Computed values

Q: What does DFT (PBE) give for antiperovskite PtCr₃N?
A: The a is 3.838 Å, the density is 10.72 g/cm3, the average nearest-neighbour interatomic distance is 2.078 Å, the shortest N nearest-neighbour distance is 1.919 Å and the maximum first-shell bond length around nitrogen is 1.919 Å.
In the lab, it shows a = 3.879 Å (experimental column of Table 9.1).

Task: estimate the PET-MAD-S 1.6 (machine-learned potential) result for rock-salt calcium monosulfide (Fm3̄m, no. 225) (under 1.5 GPa pressure).
Answer: atomic volume 23 Å^3/atom
Experiment gives CaS (Fm-3m) at ambient pressure a volume of 23.03 Å³/atom (diffraction).

Task: estimate the DFT (PBE) result for Na2MoO4 (Fd-3m).
Answer: low-frequency dielectric constant 7
Experiment gives it a static permittivity of 4.1 (α, ceramic, at 13.394 GHz, sintered at 660 °C).

Task: estimate the DFT (PBE) result for normal spinel dizinc stannate.
Answer: a 8.745 Å, density 6.226 g/cm3 and average nearest-neighbour interatomic distance 2.034 Å
Experimentally, it has a = 8.61 Å (spinel) and a density of 6.393 g/cm³ (spinel, X-ray density).

Q: What does DFT (PBE) give for Bi₂SnSe₂S (Imm2, no. 44) (under uniaxial strain of +1% in the [010] direction)?
A: The a is 4.591 Å, the b lattice parameter is 6.135 Å, the lattice parameter c is 11.77 Å, the density is 7.278 g/cm3, the average nearest-neighbour interatomic distance is 2.978 Å and the shortest Sn nearest-neighbour distance is 2.965 Å.

Q: What does PET-OMat-S (machine-learned potential) give for RhCo (P-6m2) (+3% biaxial strain in the (0001) plane)?
A: The atomic volume is 13 Å^3/atom.

Task: estimate the MACE-MPA-0 (machine-learned potential) result for Ru₂Ta₄N₃ (C2/m, no. 12).
Answer: lowest zone-centre optic mode frequency (negative when imaginary) 67.19 1/cm

Q: What does PBE0@PBE give for GeSnO₂ (P4mm, no. 99)?
A: The calculated direct band gap is 3.269 eV.

Q: What does MACE-MPA-0 (machine-learned potential) give for ZnAl2P2I2 (C2)?
A: The atomic volume is 30 Å^3/atom.

Task: estimate the MACE-MPA-0 (machine-learned potential) result for InGaPBi (P3m1).
Answer: Hill shear modulus 10.79 GPa, modulus of elasticity (Hill average) 29.75 GPa, elastic stiffness coefficient c11 48.55 GPa, elastic stiffness coefficient c12 35.53 GPa, elastic stiffness coefficient c13 32.34 GPa and elastic stiffness coefficient c33 72.92 GPa

Q: What does PET-OMat-S+D3(BJ) (machine-learned potential) give for 2H-tungsten(IV) selenide?
A: The atomic volume is 20 Å^3/atom.
Measurements on it find a volume of 20.15 Å³/atom (diffraction).

Q: What does WC give for InAl3O6 (Cm)?
A: The electron band mass is 0.34 m_0.

Q: What does PBE+D3(BJ) give for thallium gallium selenide (P6̄m2, no. 187)?
A: The lowest zone-centre optic mode frequency (negative when imaginary) is 18.29 1/cm.

Q: What does DFT (PBEsol) give for AgNa₃O (Pm3̄m, no. 221) (-0.8% (001) biaxial strain)?
A: The lowest zone-centre optic mode frequency (negative when imaginary) is 87.48 1/cm.

Task: estimate the rSCAN result for RuTaS₄ (P2₁/c, no. 14).
Answer: density of electronic states g(E) within roughly 0.4 eV on either side of the Fermi level 0.481 states/eV per atom

Task: estimate the r2SCAN meta-GGA result for AuCu5Sn6 (P-3m1) (-1.5% uniaxial strain along [0001]).
Answer: a 4.193 Å, lattice parameter c 15.12 Å, density 8.853 g/cm3, average nearest-neighbour interatomic distance 2.598 Å, shortest Au nearest-neighbour distance 2.646 Å and maximum first-shell bond length around gold 2.821 Å